[DFT-r2SCAN] Li3P (Fm-3m): magnetic moment = 0.00 μB per atom
[Boltzmann equation in PET-MAD, on a structure that the potential relaxed and DFT didn't] Lu2Si2O7 (C2/m), temperature: 300: average lattice thermal conductivity at 300 K from the Boltzmann transport equation with a machine-learned potential = 7.68 W m-1 K-1, BTE-calculated κ_latt in the direction of easiest heat flow at 300 K (ML interatomic potential) = 9.47 W m-1 K-1, lattice thermal conductivity along the least conductive direction at 300 K (BTE, machine-learned potential) = 5.91 W m-1 K-1, max/min LTC anisotropy at 300 K (MLIP-BTE) = 1.60, orientation-averaged phonon thermal conductivity at 300 K excluding phonon-isotope scattering (BTE with MLIP force constants) = 7.69 W m-1 K-1, MLIP-BTE average phonon linewidth normalized by frequency at 300 K = 2.06 %; vs experiment: thermal conductivity = 4.4 W/(m K) (295 K)
[r²SCAN+rVV10] Zr6ReTe2 (P-62m): ΔE_f = -0.57 eV atom⁻¹
[r²SCAN, with independent particles] CaHf3C2N2 (R-3m): k (film, λ = 193 nm) = 1.41, n_film(193 nm) = 2.43
[DFT-r2SCAN] ZnInVO4F2 (Pna21): position of the strongest Raman peak above 50 cm⁻¹ = 858 cm⁻¹, differential Raman cross-section per unit volume of the most intense peak above 50 cm⁻¹ = 285.7 10⁻⁹ per cm and steradian, total Raman scattering efficiency above 50 cm⁻¹ (excluding LO modes) = 866.9 10⁻⁹ per cm and steradian, area of the most intense Raman band as a percentage of the total spectral area = 33 %, maximum phonon frequency ω_max at the Gamma point (no NAC) = 883 cm⁻¹
[DFT-r2SCAN] MoN (P-6m2): r2SCAN logarithmically averaged phonon energy ħω_log = 26.3 meV, defect-free London length λ_L with the r2SCAN functional = 42 nm, clean-limit coherence length (r2SCAN) = 58 nm, r2SCAN superconducting gap anisotropy on the Fermi surface = 52 %, λ⟨ω²⟩ (r2SCAN) = 958 meV²
[DFT-r2SCAN] Li3Ti4O8 (Cm): crystal density = 4.10 g/cm3, decomposition energy (negative if stable) = 9 meV/atom, E_coh = 6.05 eV atom⁻¹, total DOS at the Fermi energy = 0.16 per eV per atom
[DFT-r2SCAN] ScTiNbB6 (P-6m2): phonon-limited resistivity at 300 K along the most conductive direction (r2SCAN) = 7.25 μΩ·cm, resistivity ratio of the least conductive to the most conductive direction at the r2SCAN level = 1.39, ρ_ph(77 K) from Ziman's resistivity formula = 0.36 μΩ·cm, temperature coefficient of resistivity (TCR) due to electron-phonon scattering at 300 K, calculated with r2SCAN = 0.514 % per K, Drude mean free time of electrons at 300 K from the r2SCAN functional = 43.0 fs, r2SCAN plasma frequency = 3.77 eV
[DFT-r2SCAN] MgPt2O4 (P42/mmc): volume per atom = 12.3 Å^3/atom
[DFT-HSE06] cubic spinel ZnIn2O4: ΔE_f = -1.58 eV atom⁻¹
[DFT-PBEsol] Nb3InN (Pm-3m): ΔE_f = -0.52 eV atom⁻¹
[r²SCAN with independent particles and HSE06's gap, at long wavelengths] K2TeSe (P31m): static birefringence Δn (IPA) = 0.668, static refractive index in the independent-particle approximation = 2.09
[r²SCAN's bands fitted to HSE06's (with spin-orbit coupling)] scheelite-type RbTcO4, temperature: 900, bands: hse06, carriers: electrons, doping: 19: HSE06 band gap of the underlying bands, including spin–orbit coupling = 4.93 eV
[r²SCAN+rVV10] In2SnBi2 (C2/m): crystal density = 8.74 g/cm3, decomposition energy (negative if stable) = 124 meV/atom, E_coh = 2.68 eV atom⁻¹, total DOS at the Fermi energy = 0.42 per eV per atom
[DFT-r2SCAN] LiVMo2Se6 (P63/mcm): ΔE_f = -0.87 eV atom⁻¹
[DFT-r2SCAN] Ba12PdAu6 (R-3): crystal density = 5.89 g/cm3, decomposition energy (negative if stable) = 21 meV/atom, E_coh = 3.16 eV atom⁻¹, total DOS at the Fermi energy = 0.79 per eV per atom
[r²SCAN+rVV10] CsSrAsSe4 (P212121): crystal density = 4.43 g/cm3, decomposition energy (negative if stable) = -5 meV/atom, E_coh = 3.50 eV atom⁻¹
[r²SCAN+rVV10] As4S3 (P63mc): volume per atom = 30.9 Å^3/atom; vs experiment: As4S3 (Pnma): volume = 26.28 Å³/atom (diffraction)
[DFT-r2SCAN] TaC (R-3m): crystal density = 14.44 g/cm3, decomposition energy (negative if stable) = 9 meV/atom, E_coh = 8.46 eV atom⁻¹, total DOS at the Fermi energy = 0.26 per eV per atom; vs experiment: TaC (NaCl type, Fm-3m): density = 14.5 g/cm³ (X-ray density); TaC (NaCl-type, Fm-3m): cohesive energy = 8.485 eV per atom
[DFT-r2SCAN] Rb2K4O (I4/mmm): magnetic moment = 0.00 μB per atom
[DFT-r2SCAN] CsBa4SrTa3Nb3O18 (Pmm2): crystal density = 7.61 g/cm3, decomposition energy (negative if stable) = 41 meV/atom, E_coh = 6.57 eV atom⁻¹, total DOS at the Fermi energy = 0.26 per eV per atom
[DFT-r2SCAN] YZr2N3(110) surface (P4/nmm): workfunction = 1.98 eV
[r²SCANh] TlScZr3Ti4O16 (P1): static dielectric constant κ = 14.6
[DFT-r2SCAN] PtS (P42/m), (352) surface: γ_surf = 1.11 J/m2
[DFT-r2SCAN] HfSnC6 (P63mc) (remark: without LO-TO splitting): maximum zone-center phonon frequency (no LO-TO splitting) = 1966 cm⁻¹
[GW (G0W0@r²SCAN)] antifluorite Li2S (Fm-3m): calculated electronic band gap = 5.51 eV
[DFT-r2SCAN] AgGaTeS (Cc): volume per atom = 25.8 Å^3/atom
[DFT-r2SCAN] SrSnSe2 (P4/mmm): ΔE_f = -1.39 eV atom⁻¹
[DFT-r2SCAN] La2ThSc3Bi4Sb2 (C2/m), (131) surface: workfunction = 3.68 eV
[Boltzmann equation in PET-MAD, on a structure that the potential relaxed and DFT didn't] ordered In0.25Ga0.75N (P-43m), temperature: 300: average lattice thermal conductivity at 300 K from the Boltzmann transport equation with a machine-learned potential = 93.00 W m-1 K-1, BTE-calculated κ_latt in the direction of easiest heat flow at 300 K (ML interatomic potential) = 93.00 W m-1 K-1, lattice thermal conductivity along the least conductive direction at 300 K (BTE, machine-learned potential) = 93.00 W m-1 K-1, max/min LTC anisotropy at 300 K (MLIP-BTE) = 1.00, orientation-averaged phonon thermal conductivity at 300 K excluding phonon-isotope scattering (BTE with MLIP force constants) = 105.20 W m-1 K-1, MLIP-BTE average phonon linewidth normalized by frequency at 300 K = 0.20 %; vs experiment: In0.25Ga0.75N (alloy, P63mc): thermal conductivity = 2.8 W/(m K) (film, 608 nm, 295 K, time-domain thermoreflectance)
[r²SCAN's bands fitted to HSE06's (with spin-orbit coupling)] NaCu3HfSe4 (P-43m), temperature: 900, bands: hse06, carriers: electrons, doping: 19: HSE06 band gap of the underlying bands, including spin–orbit coupling = 2.40 eV
[DFT-r2SCAN] La4In3 (R-3): crystal density = 6.79 g/cm3, decomposition energy (negative if stable) = 38 meV/atom, E_coh = 3.83 eV atom⁻¹, total DOS at the Fermi energy = 0.82 per eV per atom